Calculations on GaInAsSb(11-20) surface (R3m) (8.8 Å thick film) with GGA-PBEsol yield a calculated band gap Eg of 0.85 eV.
Calculations on Zr2HfLa4O12 (R-3) with GGA-PBEsol yield a calculated band gap Eg of 4.10 eV.
Calculations on TiZr3S8 (R-3m) with HSEsol yield a calculated band gap Eg of 0.59 eV.
With HSEsol, we obtain for a 2D sheet of α-SnSe (thickness of 3 layers) a calculated band gap Eg of 1.15 eV. In the lab, SnSe (alpha phase monolayer, staggered black-phosphorus type, Pnma) shows a band gap of 2.12 eV (monolayer, film, 4.2 K, scanning tunneling spectroscopy).
With HSE06@PBE, we obtain for Sn2Si2SO7 (Cm) a calculated band gap Eg of 2.29 eV.
Calculations on rutile-type SiO2 with revPBE+D3(BJ) yield a calculated band gap Eg of 5.13 eV. Experiment gives it an optical gap of 8.75 eV (single crystal, 290 K, optical absorption threshold).
With GGA-PBE, we obtain for Zr2HfN3(100) surface (P21/m) (11.2 Å thick film) a calculated band gap Eg of 0.00 eV.
With vdW-DF-cx, we obtain for WSTe (P63mc) a calculated band gap Eg of 0.49 eV.
Calculations on CSi3 (P3m1) with PW91 yield a calculated band gap Eg of 0.00 eV.
Calculations on cubic ZnSe(110) surface (8.0 Å thick film) with GGA-PBE yield a calculated band gap Eg of 2.00 eV. As measured, bulk ZnSe (F-43m) has a band gap of 2.8 eV (bulk).
With HSE06@PBE, we obtain for Zn4CdMg3Se8 (P3m1) a calculated band gap Eg of 2.26 eV.
With optB88-vdW, we obtain for NbS(11-20) surface (P-6m2) (6.5 Å thick film) a calculated band gap Eg of 0.00 eV.
Calculations on a 2D sheet of Zr3HfS8 (P-3m1) (1 ML) with LDA yield a calculated band gap Eg of 0.97 eV.
Calculations on the (001) surface of SnGeO4 (P21/c) (7.6 Å film) with HSE06@PBE yield a calculated band gap Eg of 2.59 eV.
With PBE0@PBE, we obtain for zincblende InP(110) surface (10.4 Å thick film) a calculated band gap Eg of 2.29 eV. As measured, bulk InP (zinc blende, F-43m) has a band gap of 1.34 eV (300 K).
With PBE+D3(BJ), we obtain for AlGa5Sb2As4 (P1) a calculated band gap Eg of 0.37 eV.